At the HSE06 level, MgCd5S6 (R3) shows a calculated largest gap near EF of 2.518 eV and a calculated highest occupied to lowest unoccupied eigenvalue gap of 2.518 eV.
At the r²SCAN level, the As(Zn) defect in zinc metagermanate (ZnGeO3) (Pnma) (1-in-8 replacement) shows a substitution energy of 4.29 eV.
According to optB88-vdW, the W(Hf) defect (6-fold site) in Hf3Co4Ge4 (C2/m) (1-in-9 replacement) has a density of states within about 0.4 eV of the Fermi energy of 0.669 states/eV per atom.
At the TM level, the (010) surface of ZrWMoN2 (Cc) (5.2 Å film) (remark: doubtful: it includes the strain energy of another functional's geometry) shows a surface energy γ of 2.59 J m-2.
At the SevenNet-l3i5 (machine-learned potential) level, NiTi (Pnma) shows a mean atomic volume of 13.7 Å³ per atom. When NiTi (P21/m) is measured, the volume is 13.69 Å³/atom (diffraction).
At the r²SCAN level, BiAlTe3 (001) (P21/m) (thickness t = 21.4 Å) shows a surface energy γ of 0.31 J m-2.
At the LDA level, TiSi2C3 (11-20) (P3m1) (thickness t = 6.3 Å) shows a conduction band minimum below the vacuum level of 4.06 eV.
According to HSE06, a (100)-oriented surface of IST (In3SbTe2) (Immm) (thickness t = 4.3 Å) (remark: doubtful) has a workfunction of 4.53 eV.
At the mBEEF level, MoPt5 (010) (Cmmm) (thickness t = 11.8 Å) shows a workfunction of 5.37 eV.
According to r²SCAN, the F(H) defect (1-fold site) in Ca4Rh3H12 (Im-3m) (1-in-24 replacement) has a unit-cell parameter a of 7.265 Å, a mean distance between the dopant and the closest atom of 2.280 Å and a ΔV/V (per-atom volumes) of 0.517 %.
According to rev-vdW-DF2, PtNiGe2 (P21/m) has a density of states within about 0.4 eV of the Fermi energy of 0.357 states/eV per atom.
According to sX-LDA, P substituting for O (6-fold site) in Ca6SnO8 (Fm-3m) (1 in 16) has a calculated largest gap near EF of 1.921 eV, a calculated highest occupied to lowest unoccupied eigenvalue gap of 0.000 eV, a net spin magnetic moment per cell of 1 μ_B and a maximum local spin moment of 0.402 μ_B.
According to HSE06, Ru4Ir (R-3m) has a density of states within about 0.4 eV of the Fermi energy of 0.787 states/eV per atom.
At the HSE06 level, the (010) surface of Sc2Ge2Te5 (Cm) (11.7 Å film) shows a VBM depth below vacuum of 5.34 eV.
According to r²SCAN, the (010) surface of TaMo (C2/m) (9.0 Å film) has a density of states within about 0.2 eV of the Fermi energy of 0.814 states/eV per atom.
According to HSE06, Cd3Hg2S4Se (I-4m2) has a calculated VBM–CBM gap of 1.01 eV.
At the PET-OMat-S (machine-learned potential) level, Ca6Zn5Sn (Immm) shows a VRH shear modulus G of 21.93 GPa, an aggregate Young's modulus Y (VRH) of 53.44 GPa, a ν (Hill average) of 0.219, an isotropic aggregate VP of 4.058 km/s, a S-wave velocity of the polycrystalline material of 2.435 km/s and a Debye temperature from elastic constants of 271.9 K.
At the GAM level, a (110)-oriented surface of lanthanum tantalate (LaTaO4) (Cmc21) (thickness t = 7.6 Å) shows a calculated minimum direct band gap of 3.187 eV.
According to r2SCAN+rVV10, a neutral Au vacancy in Ni3Au2CuSn6 (P-3m1) (36-atom cell) has a density of states within about 0.4 eV of the Fermi energy of 0.426 states/eV per atom.
According to r²SCAN, AgCuFe2O4 (P-6m2) has a calculated largest gap near EF of 0.528 eV and a calculated highest occupied to lowest unoccupied eigenvalue gap of 0.528 eV.
At the LDA level, tetragonal Heusler Rh2CoSb (100) (thickness t = 3.9 Å) (remark: doubtful: it includes the strain energy of another functional's geometry) shows a surface energy γ of 2.06 J m-2.
At the PBEsol+DMFT level, KNaRu2O6 (001) (C2/c) (thickness t = 3.4 Å) (remark: not the ground state) shows a largest long-lived d-shell local moment in the paramagnetic state of 0.265 μ_B and an instantaneous d-shell moment (maximum over sites) of 1.528 μ_B.
According to HSE06, Zn3Mo2O9 (P21/m) has a calculated largest gap near EF of 4.450 eV and a calculated highest occupied to lowest unoccupied eigenvalue gap of 4.450 eV.
According to PBEsol, HfTiSi (P-62m) has a C33 of 207.7 GPa, a C44 of 116.9 GPa, a ν (Hill average) of 0.245, an isotropic aggregate VP of 5.754 km/s, a S-wave velocity of the polycrystalline material of 3.345 km/s and a Debye temperature from elastic constants of 431.7 K.
At the mBEEF level, the Zn(Mg) defect in MgYRh (Pnma) (1-in-8 replacement) shows a density of states within about 0.4 eV of the Fermi energy of 0.489 states/eV per atom.
According to DD-r2SCANH, the Nb(Ti) defect (site 3 of 3) in lithium trititanate (Li2Ti3O7) (P21/m) (1-in-12 replacement) (remark: doubtful) has a net spin magnetic moment per cell of 0.000 μ_B and a maximum local spin moment of 0.189 μ_B.
According to r2SCAN+SOC, BaRh2Zn (R-3m) has a density of states within about 0.2 eV of the Fermi energy of 0.601 states/eV per atom and a Fermi velocity averaged over the Fermi surface of 2.437 10⁵ m/s.
At the PBEsol+SOC level, CeAgPb (P63mc) shows a calculated VBM–CBM gap of 0.00 eV.
At the PBEsol level, SrSn5 (Immm) shows a mean atomic volume of 28.2 Å³ per atom.
At the PBEsol level, WGeSi (I4mm) (remark: doubtful: it relaxed to a cell whose proportions differ from the given one's by over 8%) shows a density of states within about 0.4 eV of the Fermi energy of 0.206 states/eV per atom.
At the optB86b-vdW level, the neutral N(i) defect in WAlN2 (P3m1) (32-atom simulation cell, with respect to the elemental phases) (remark: doubtful: it includes the strain energy of another functional's geometry) shows a defect formation enthalpy ΔHf of 1.43 eV.
At the PBEsol level, the (11-20) surface of HfPo (P63/mmc) (7.4 Å film) shows a surface energy γ of 0.77 J m-2.